cubic Cs<sub>4</sub>ClF<sub>3</sub> (Pm-3m)
functional: PET-OMAD-S (machine-learned potential)
atomic volume: 31.2 Å³ per atom

rhombohedral PbSnTe<sub>2</sub> (R-3m)
functional: DFT-PBEsol
atomic volume: 32.3 Å³ per atom

α-trilithium antimonide
functional: PET-MAD-S 1.6 (machine-learned potential)
atomic volume: 19.6 Å³ per atom
experiment: volume 19.88 Å³/atom (diffraction)

rhombohedral AgBiO<sub>2</sub> (R-3m)
functional: DFT-PBEsol
atomic volume: 14.9 Å³ per atom

ceria (ceric oxide), +2% (001) biaxial strain
functional: SevenNet-0 (machine-learned potential)
atomic volume: 14.0 Å³ per atom
experiment: unstrained CeO2 (Fm-3m): volume 13.18 Å³/atom (298 K, diffraction)

PbFI (P4/nmm)
functional: DFT-PBE
atomic volume: 29.7 Å³ per atom
experiment: volume 26.33 Å³/atom (293 K, diffraction)

zinc-blende AlAs (F-43m)
functional: revTPSS
atomic volume: 23.0 Å³ per atom
experiment: volume 22.67 Å³/atom (diffraction)

tetragonal NbRuPtCu (P4mm)
functional: DFT-PBEsol
atomic volume: 14.4 Å³ per atom

Sc2AlN3 (P-3m1)
functional: PET-OMat-S (machine-learned potential)
atomic volume: 10.5 Å³ per atom

hexagonal LaAuGe (P6<sub>3</sub>mc)
functional: PET-MAD-S 1.6 (machine-learned potential)
remark: doubtful
atomic volume: 23.9 Å³ per atom
experiment: volume 23.45 Å³/atom (diffraction)

rhombohedral KYS<sub>2</sub> (R-3m), under 2 GPa pressure
functional: PET-OMat-S+D3(BJ) (machine-learned potential)
atomic volume: 24.2 Å³ per atom
experiment: KYS2 (R-3m) at ambient pressure: volume 25.54 Å³/atom (293 K, diffraction)

B2 PdCu (Pm-3m), under 5 GPa pressure
functional: DFT-PBEsol
atomic volume: 12.7 Å³ per atom
experiment: PdCu (Pm-3m) at ambient pressure: volume 13.34 Å³/atom (diffraction)

D022-TiGa<sub>3</sub> (I4/mmm)
functional: PBE+SOC
atomic volume: 15.9 Å³ per atom
experiment: volume 15.75 Å³/atom (diffraction)

NiAs-type scandium monotelluride
functional: PET-OMAD-S (machine-learned potential)
atomic volume: 24.5 Å³ per atom

hexagonal tungsten monocarbide (P-6m2)
functional: DFT-PBE
atomic volume: 10.5 Å³ per atom
experiment: volume 10.38 Å³/atom (300 K, diffraction)

rhombohedral ordered Ge<sub>0.5</sub>Si<sub>0.5</sub>C (R3m), -3.6% (11-20) biaxial strain
functional: SevenNet-l3i5 (machine-learned potential)
atomic volume: 11.5 Å³ per atom

hexagonal zinc telluride (P6<sub>3</sub>mc), -3.6% (0001) biaxial strain
functional: DFT-PBEsol
atomic volume: 26.5 Å³ per atom
experiment: unstrained ZnTe (P63mc): volume 27.59 Å³/atom (diffraction)

NiAs-type SnCu (P63/mmc)
functional: DFT (LDA)
atomic volume: 17.8 Å³ per atom
experiment: volume 19.33 Å³/atom (diffraction)

trigonal MgCdZnS<sub>3</sub> (P3m1)
functional: PET-OMAD-S (machine-learned potential)
atomic volume: 22.1 Å³ per atom

Mg2Pb (Fm-3m)
functional: DFT (LDA)
atomic volume: 25.5 Å³ per atom
experiment: volume 26.38 Å³/atom (293 K, diffraction)

rhombohedral NaNCS (R3m)
functional: DFT-PBEsol
atomic volume: 19.6 Å³ per atom
experiment: NaNCS (Pnma): volume 19.36 Å³/atom (diffraction)

tetragonal ordered BeSe<sub>0.5</sub>S<sub>0.5</sub> (P-4m2)
functional: PET-OMAD-S (machine-learned potential)
atomic volume: 15.5 Å³ per atom

C15 SrRh<sub>2</sub>
functional: DFT (r2SCAN)
atomic volume: 19.0 Å³ per atom

ScYAl2N4 (P4mm)
functional: DFT-PBEsol
atomic volume: 10.9 Å³ per atom